Computed values

| Formula | Space group | Case | Theory | Remark | Result | expt. |
|---|---|---|---|---|---|---|
| TiNiGe | Pnma, #62 | +0.75% biaxial strain in the (001) plane | PET-OMat-S+D3(BJ) (machine-learned potential) | - | E_strained − E_unstrained 1.095 meV atom⁻¹; average of the two in-plane principal stresses (tension taken as positive) 1.768 GPa | - |
| Li₃CeBi₂ | P3̄m1, #164 | - | HISS | - | maximum local spin moment 1.008 Bohr magnetons | - |
| quartz-type GeO₂ | - | +1.5% biaxial strain in the (0001) plane | DFT-PBEsol | without LO-TO splitting | highest phonon wavenumber at q = 0 (without LO–TO splitting) 905 cm-1 | unstrained GeO2 (P3121): highest zone-centre phonon 960 cm⁻¹ (Raman) |
| CuGa₂AsSeS | C222₁, #20 | - | DFT-PBEsol | - | aggregate shear-wave velocity VS 2.627 km s⁻¹; Debye temperature (elastic) 317.5 K | - |
| SnTe | R3̄m, #166 | +1.5% biaxial strain in the (0001) plane, other dimensions held | optB88-vdW | doubtful: differences from other cells or methods may come from unequal k-meshes, smearings or other settings; without LO-TO splitting | highest phonon wavenumber at q = 0 (without LO–TO splitting) 156 cm-1 | - |
| Y₄In₃GaSe₂ | Pm, #6 | +1.6% uniaxial strain along [010] | DFT-r2SCAN | - | lattice parameter along the a axis 7.501 Å; b lattice parameter 4.409 Å; cell parameter along the c axis 8.012 Å; ρ_calc 6.106 g/cm3; mean nearest-neighbour distance 2.833 Å; minimum distance from In to its nearest neighbors 2.609 Å | - |
| RhAgCu₄ | P4/mmm, #123 | - | DFT-PBEsol | - | average volume per atom 12.6 Å³/atom | - |
| Eu₂FeH₆ | Fm3̄m, #225 | +1% biaxial strain in the (001) plane, other dimensions held | N12 | - | net magnetization 1.56 μ_B/atom | - |
| Ti₄CoPd | P4/mmm, #123 | - | DFT-r2SCAN | - | net magnetization 0.10 μ_B/atom | - |
| SrCaAuAl | Amm2, #38 | - | DFT (LDA) | - | DOS within ~0.2 eV of EF 0.840 states/eV per atom; ⟨vF⟩ 3.919 10⁵ m/s | - |
| IrO2 | P42/mnm | - | HISS | - | DOS within ~0.2 eV of EF 0.358 states/eV per atom | - |
| Zn4Al | C2/m | - | PET-MAD-S 1.6 (machine-learned potential) | without LO-TO splitting | highest phonon wavenumber at q = 0 (without LO–TO splitting) 238 cm-1 | - |
| NaBi₂TaO₆ | R3, #146 | - | DFT-PBEsol | - | lowest zone-centre optic mode frequency (negative when imaginary) 83.06 cm-1; mean high-frequency relative permittivity 5.596; orientationally averaged refractive index in the long-wavelength limit 2.366; double refraction (ne − no) -0.118 | - |
| KIBr₂ | R3̄m, #166 | - | DFT-r2SCAN | doubtful: two programs disagree under PBEsol | lowest zone-centre optic mode frequency (negative when imaginary) 22.25 cm-1 | - |
| MgHgZnSSe₂ | Cc, #9 | - | DFT-r2SCAN | - | formation energy -0.87 eV atom⁻¹ | - |
| Ta₂W₂Cu | I4/mmm, #139 | - | MACE-MPA-0 (machine-learned potential) | - | average volume per atom 16.3 Å³/atom | - |
| Ra₄SbP₃H₄ | R3m, #160 | - | rMS-RPBEl | - | hole effective mass (harmonic mean over directions) 0.338 mₑ | - |
| TiTa₂Ru | Immm, #71 | - | DFT-PBEsol | - | bulk modulus K 215 GPa | - |
| GaAlNP | R3m, #160 | -1% biaxial strain in the (0001) plane | DFT-PBEsol | without LO-TO splitting | highest phonon wavenumber at q = 0 (without LO–TO splitting) 667 cm-1 | - |
| Pt2S3Te | P3m1 | - | SCAN | doubtful: it includes the strain energy of another functional's geometry | formation energy -0.46 eV atom⁻¹ | - |
| ScLiZnAl | F4̄3m, #216 | - | DFT-r2SCAN | without LO-TO splitting | highest phonon wavenumber at q = 0 (without LO–TO splitting) 410 cm-1 | - |
| Sr₂Cd₄AlInSi₂ | C2, #5 | at 0.5 GPa | DFT-r2SCAN | - | DOS within ~0.2 eV of EF 0.213 states/eV per atom | - |
| InBiO₄ | P2/c, #13 | +3% biaxial strain in the (001) plane, other dimensions held | DFT-r2SCAN | without LO-TO splitting | highest phonon wavenumber at q = 0 (without LO–TO splitting) 608 cm-1 | - |
| GdYIr₃Ga | R3m, #160 | - | r²SCAN+SOC | - | DOS within ~0.2 eV of EF 0.560 states/eV per atom; maximum local spin moment 6.800 Bohr magnetons; maximum absolute site-resolved orbital moment m_orb 0.012 Bohr magnetons | - |